DFT results

Au2InSn (P-6m2) by GGA-PBEsol → lowest zone-center optical phonon frequency (negative if imaginary) 57.75 1/cm, ρph(300 K) in the ab plane 10.11 uOhm cm, ρph(300 K) along c 16.93 uOhm cm, electron-phonon coupling constant λ 0.454, electron mean free path λ (300 K) 10.99 nm
AgLi (I41/amd), on the lattice of AgAl by PET-OMAD-S (machine-learned potential) (remark: without LO-TO splitting) → top zone-centre optical mode 346 1/cm
C1 Hf1 Ru1 W1 (P-6m2) by GGA-PBEsol → lowest zone-center optical phonon frequency (negative if imaginary) 47.62 1/cm
cubic BN, biaxially strained by -0.5% in the (001) plane by non-SCC DFTB (tight binding) → V/N 6.3 Å³/atom [lab value: unstrained BN (F-43m): volume 5.91 Å³/atom (diffraction)]
rock-salt SnAs (Fm-3m) by MACE-MPA-0 (machine-learned potential) → V/N 23.9 Å³/atom
In3 P2 Sb1 (Imm2) by GGA-PBEsol → Debye temperature derived from elastic moduli 251.3 K
C1 Ru1 Zr2 (P63/mmc) by PET-MAD-S 1.6 (machine-learned potential) → elastic tensor component C44 63.45 GPa, ν_VRH 0.285, longitudinal sound velocity vl (polycrystalline) 6.100 km/s, transverse acoustic velocity vT in polycrystalline form 3.344 km/s, Debye temperature derived from elastic moduli 443.6 K
PtS (P42/mmc), -2% biaxial strain in the (001) plane by mBJ → calculated smallest valence-to-conduction band gap at the same k-point 0.812 eV [lab value: unstrained PtS (P42/mmc): optical gap 1.4 eV (at an unstated temperature, by diffuse reflectance)]
delta-AuSn (P63/mmc) by r2SCAN meta-GGA → (ρλ)_ab 10.51 10⁻¹⁶ Ω m², ρλ along the c-axis 12.23 10⁻¹⁶ Ω m²
wurtzite ZnS (P63mc), uniaxial [0001] strain of +1% by GGA-PBEsol → unit cell dimension a 3.769 Å, unit-cell edge length c 6.264 Å, density 4.199 g cm⁻³, average nearest-neighbor distance ⟨dNN⟩ 2.319 Å, minimum distance from Zn to its nearest neighbors 2.319 Å, maximum first-shell bond length around zinc 2.330 Å [lab value: unstrained ZnS (wurtzite 2H, P63mc): density 4.09 g/cm³ (X-ray density); unstrained ZnS (wurtzite, P63mc): a = 3.811, c = 6.234 Å (artificial material, X-ray diffraction)]
Ca1 Ga1 H1 Sn1 (P3m1) by HSE06@PBE → calculated bandgap energy 0.75 eV
Mg5Cd (P-62m) by RPBE → V/N 22.8 Å³/atom
S1 Zr1 (P4/nmm) by PET-OMat-S (machine-learned potential) → V/N 18.1 Å³/atom [lab value: volume 19.88 Å³/atom (diffraction)]
L12 PtCu3 by GGA-PBEsol → lowest zone-center optical phonon frequency (negative if imaginary) 142.6 1/cm
Mo1 N3 Nb2 (P-6m2) by PET-OMAD-S (machine-learned potential) → V/N 10.4 Å³/atom
Nb1 Pd3 (I4/mmm), in the unit cell of NbNi3 by GGA-PBEsol → average nearest-neighbor distance ⟨dNN⟩ 2.538 Å, average distance from the Pd site to its 12 nearest neighbors 2.562 Å
WTiC2 (Pmm2) by GGA-PBEsol → lowest zone-center optical phonon frequency (negative if imaginary) 153.6 1/cm
alpha-KHF2 (I4/mcm), under an applied pressure of 16 GPa by DFT-LDA → V/N 9.7 Å³/atom [lab value: KHF2 (I4/mcm) at ambient pressure: volume 13.68 Å³/atom (diffraction)]
F1 Li1, under an applied pressure of 15 GPa by GGA-PBE → ν_VRH 0.247, longitudinal sound velocity vl (polycrystalline) 8.683 km/s, transverse acoustic velocity vT in polycrystalline form 5.031 km/s, Debye temperature derived from elastic moduli 862.5 K [lab value: F1 Li1 (Fm-3m) at ambient pressure: Debye temperature 722 K (single crystal); F1 Li1 (NaCl structure, Fm-3m) at ambient pressure: Poisson's ratio 0.216 (polycrystal, 298 K, Voigt-Reuss-Hill average of single-crystal constants, from single-crystal elastic constants); F1 Li1 (rock salt, Fm-3m) at ambient pressure: longitudinal speed of sound 7.203 km/s (297 K, adiabatic, Hill average from single-crystal constants, resonance), transverse speed of sound 4.301 km/s (295 K, adiabatic, Hill average from single-crystal constants, ultrasonic pulse)]
B1 NbC, uniaxial [001] strain of +0.75% by r2SCAN meta-GGA → (ρλ)_ab 7.170 10⁻¹⁶ Ω m², ρλ along the c-axis 7.208 10⁻¹⁶ Ω m², elastic strain energy 1.156 meV per atom, σ (uniaxial, tension positive) 4.436 GPa
ordered In0.5Al0.5N (R3m) by PBEsol on HSE06 bands+SOC → direction-averaged μe at 300 K 1195 cm²/Vs, 300 K electron mobility parallel to the basal plane 1113 cm²/Vs, electron mobility along the c axis at 300 K 1360 cm²/Vs, μh (300 K, directional average) 49.14 cm²/Vs, 300 K ab-plane hole mobility μh 66.93 cm²/Vs, mobility of holes in the c direction at 300 K 13.55 cm²/Vs
beta-La by GGA-PBEsol (remark: doubtful) → mean coefficient of linear thermal expansion at T = 300 K 1.457 10⁻⁶/K, average Grüneisen parameter at 300 K 0.091 [lab value: La (P63/mmc): Grüneisen parameter 0.7; La (α, P63/mmc): linear thermal expansion coefficient 4.9 10⁻⁶/K (298 K)]
B3 BeSe by GGA-PBEsol → calculated bandgap energy 2.46 eV [lab value: band gap 4.2 eV]
Al1 Ge1 La1 (I41md), under an applied pressure of 1.5 GPa by GGA-PBE → calculated bandgap energy 0.00 eV [lab value: Al1 Ge1 La1 (I41md) at ambient pressure: band gap 0 eV (a metal, no gap)]